compound & space group & case & lab value & theory & result \\
\hline
fluorite-type NbH₂ & - & - & a = 4.56 Å (fluorite) & r2SCAN & cell parameter a 4.545 angstrom \\
CuPt-ordered In2PAs & R3m & - & - & PBEsol & cell parameter a 4.228 angstrom; c-axis length 20.74 angstrom; D_calc 5.206 g/cm^3; mean nearest-neighbor separation 2.570 angstrom; average distance d_avg from P to the 4 nearest atoms 2.566 angstrom \\
Ag₂Ga₂TeSe₃ & #42 & zinc incorporated on the gallium sublattice, 1 out of 8 & - & r2SCAN & cell parameter a 7.895 angstrom; unit-cell edge length b 8.233 angstrom; c-axis length 12.83 angstrom; average distance from the dopant site to its 4 nearest neighbors 2.505 angstrom; per-atom volume change ΔV/V_0 -0.503 % \\
SnGe₃Si₂N₈ & #6 & - & - & PBEsol & cell parameter a 8.026 angstrom; unit-cell edge length b 3.077 angstrom; c-axis length 8.060 angstrom \\
CoBi3 & Pnma & - & a = 8.846, b = 4.07, c = 11.56 Å (on the paper's own axes) & PBE & cell parameter a 8.930 angstrom; unit-cell edge length b 4.088 angstrom; c-axis length 11.81 angstrom \\
SrPbGe2O6 & P4/mmm & - & - & PBEsol & cell parameter a 5.407 angstrom; c-axis length 3.828 angstrom \\
ordered Sn₀.₁₂₅Si₀.₃₇₅Ge₀.₅ & #8 & - & - & r2SCAN & cell parameter a 13.37 angstrom; unit-cell edge length b 4.018 angstrom; c-axis length 6.971 angstrom; D_calc 4.442 g/cm^3; mean nearest-neighbor separation 2.427 angstrom; interaxial angle β in the conventional cell 99.94 ° \\
GaAl₂P₃ & #156 & tin incorporated on the gallium sublattice, 1 out of 4 & - & PBEsol & cell parameter a 3.888 angstrom; c-axis length 9.489 angstrom; average distance from the dopant site to its 4 nearest neighbors 2.524 angstrom; per-atom volume change ΔV/V_0 1.721 % \\
HfSSe & #156 & bromine incorporated on the sulfur sublattice, 1 out of 9 & - & PBE+D3(BJ) & cell parameter a 3.652 angstrom; c-axis length 6.001 angstrom; average distance from the dopant site to its 3 nearest neighbors 2.784 angstrom; per-atom volume change ΔV/V_0 0.978 % \\
In3P2As & I4/mmm & - & - & r2SCAN & cell parameter a 3.935 angstrom; c-axis length 16.68 angstrom; D_calc 6.188 g/cm^3; mean nearest-neighbor separation 2.741 angstrom; smallest interatomic separation 2.721 angstrom \\
Cd₃SeTe₂ & #6 & - & - & PBEsol & cell parameter a 7.748 angstrom; unit-cell edge length b 4.492 angstrom; c-axis length 10.96 angstrom \\
ordered Ta₀.₅Nb₀.₅P & #44 & - & - & PBEsol & cell parameter a 3.308 angstrom; unit-cell edge length b 3.323 angstrom; c-axis length 11.30 angstrom \\